## GeO, 2D slab
r2SCAN meta-GGA results
ionization energy: 5.9 eV

## SiTe<sub>2</sub> (space group Pa-3)
PET-OMat-S (machine-learned potential) results
remark: doubtful: it includes the strain energy of another functional's geometry
E<sub>form</sub>: 0.2 eV atom⁻¹

## NiSc<sub>2</sub>Si<sub>4</sub> (space group Ibam)
BEEF-vdW results
remark: doubtful: it includes the strain energy of another functional's geometry
E<sub>form</sub>: -0.4 eV atom⁻¹

## Ga<sub>2</sub>Ir<sub>2</sub>La (space group P4/nmm)
DFT-LDA results
electronic density of states near the Fermi level (within about 0.2 eV): 0.463 states/eV per atom

## Ga<sub>2</sub>Ni<sub>4</sub>La<sub>2</sub>Ca (space group C2/m)
MACE-MPA-0 (machine-learned potential) results
E<sub>form</sub>: -0.5 eV atom⁻¹

## 3R beta-CuCNS, -3% biaxial strain in the (10-10) plane
PET-OMat-S (machine-learned potential) results
strain energy E<sub>s</sub>: 13.13 meV per atom
mean in-plane normal stress in the tension-positive convention: -4.010 GPa

## C<sub>4</sub>H<sub>6</sub>I<sub>2</sub>N<sub>2</sub>Zn (space group Cmcm)
HSE06+D3(BJ) results
calculated minimum direct band gap: 5.082 eV

## GaFeMnW (space group F-43m)
HSE06 hybrid DFT results
remark: doubtful: it includes the strain energy of another functional's geometry
E<sub>form</sub>: 0.6 eV atom⁻¹

## ZnAgZr<sub>6</sub> (space group Pm-3)
r2SCAN meta-GGA results
lattice constant a: 5.518 Å
density: 7.123 g/cm3
nearest-neighbor distance averaged over all atoms: 2.833 Å

## SnAuAg (space group F-43m)
r2SCAN meta-GGA results
electronic density of states near the Fermi level (within about 0.2 eV): 0.361 states/eV per atom
average electron speed at the Fermi level: 11.43 10⁵ m/s

## Zr<sub>4</sub>N<sub>2</sub>SbS (space group P-6m2)
HISS results
calculated band gap: 0.0 eV

## GaV<sub>2</sub>Si (space group P6<sub>3</sub>/mmc)
r2SCAN meta-GGA results
volume per atom: 15 Å3/atom

## C3S8 (space group P-1), at 3 GPa
PET-OMat-S+D3(BJ) (machine-learned potential) results
volume per atom: 17 Å3/atom
lab value: C3S8 (P-1) at ambient pressure: volume = 20.98 Å³/atom (diffraction)

## Al<sub>4</sub>BN<sub>4</sub>As (space group R3m)
rev-vdW-DF2 results
electronic density of states near the Fermi level (within about 0.2 eV): 0.090 states/eV per atom

## GaIn<sub>2</sub>Zn<sub>2</sub>Ge (space group P1), -1.6% biaxial strain in the (001) plane
DFT (PBEsol) results
volume per atom: 19 Å3/atom

## In<sub>2</sub>V<sub>3</sub>TiC<sub>2</sub> (space group P3m1)
SevenNet-0 (machine-learned potential) results
C<sub>44</sub>: 46.07 GPa
polycrystalline Poisson's ratio ν (Hill average): 0.349
longitudinal acoustic velocity (polycrystalline average): 5.486 km/s
transverse acoustic velocity v<sub>T</sub> in polycrystalline form: 2.640 km/s
Debye temperature (elastic): 368.3 K